{"formula": "P", "sg": "P42/mnm", "xc": "vdW-DF3-opt2", "theoretical band gap [eV]": 0.00, "lab value": "P (black phosphorus (orthorhombic), Cmce): band gap 0.33 eV (4.4 K, scanning tunneling spectroscopy)"}
{"formula": "Ba3WN3", "sg": "Cmcm, #63", "xc": "MS-B86bl", "theoretical band gap [eV]": 0.00}
{"formula": "Fe7Ir", "sg": "I4/mmm, #139", "xc": "vdW-DF", "theoretical band gap [eV]": 0.00}
{"formula": "Cu3Se2", "sg": "R32", "case": "+2.4% biaxial strain in the (0001) plane", "xc": "HSE", "theoretical band gap [eV]": 0.00}
{"formula": "AgLiWO4", "sg": "C2", "case": "C2 order", "xc": "CAM-B3LYP", "remark": "doubtful", "theoretical band gap [eV]": 3.91}
{"formula": "Te3Se4", "sg": "C2/m, #12", "case": "under 4.5 GPa", "xc": "HSE06+D3(BJ)", "theoretical band gap [eV]": 0.00}
{"formula": "Ba2SrCoSe6", "sg": "Fm-3m, #225", "xc": "r²SCAN", "theoretical band gap [eV]": 0.00}
{"formula": "SiSe (silicon monoselenide)", "sg": "Imma, #74", "xc": "LC-ωPBE", "theoretical band gap [eV]": 5.28}
{"formula": "TiAgCo2", "sg": "P4/mmm, #123", "xc": "PBEsol+DMFT", "theoretical band gap [eV]": 0.00}
{"formula": "Li2SiWO6", "sg": "R-3, #148", "case": "R-3-ordered, unlike-pair fraction 0%", "xc": "r²SCAN", "theoretical band gap [eV]": 0.00}
{"formula": "MnAl2", "sg": "P4/mmm, #123", "xc": "HSE", "theoretical band gap [eV]": 0.00}
{"formula": "Al5Sb3Te3", "sg": "Pmm2", "case": "+1.5% biaxial strain in the (001) plane", "xc": "DD-RSH-CAM", "theoretical band gap [eV]": 1.42}